crystal & symmetry & system & method & remark & volume [Å³ per atom] & measured \\
\hline
ScRh2NiB & P4/mmm & -3% biaxial strain in the (110) plane & DFT-r2SCAN & - & 12.5 & - \\
In5GaAs2Sb4 & C2 & +4.5% biaxial strain in the (001) plane & PET-OMAD-S (machine-learned potential) & - & 32.7 & - \\
CoV & Cmmm, No. 65 & - & MACE-MPA-0 (machine-learned potential) & - & 11.7 & - \\
GaInO$_{3}$ & Pcca, No. 54 & - & DFT-PBEsol & - & 12.2 & GaInO3 (P63/mmc): volume = 11.42 Å³/atom (diffraction) \\
TiV3C4 & Pm-3m & - & PET-OMAD-S (machine-learned potential) & - & 9.0 & - \\
Sn$_{4}$NiPd & P4/mmm, No. 123 & 6 GPa & DFT-r2SCAN & - & 20.2 & - \\
BiSc$_{4}$As$_{2}$Te & Cmmm, No. 65 & - & r2SCAN+SOC & - & 23.4 & - \\
WC-type ZrSe & - & - & DFT-r2SCAN & - & 20.1 & - \\
α-sodium ferrite & - & - & DFT-r2SCAN & not the ground state & 10.6 & NaFeO2 (Pna21): volume = 13.60 Å³/atom (diffraction) \\
Al$_{2}$IrTi$_{2}$ & P$\bar{1}$, No. 2 & - & DFT-HSE06 & - & 15.2 & - \\
ordered CdS$_{0.8}$Se$_{0.2}$ & R3m, No. 160 & 8 GPa & DFT-r2SCAN & - & 23.4 & - \\
ordered Mg$_{0.5}$Cd$_{0.25}$Zn$_{0.25}$S & Cm, No. 8 & - & DFT-r2SCAN & - & 22.5 & - \\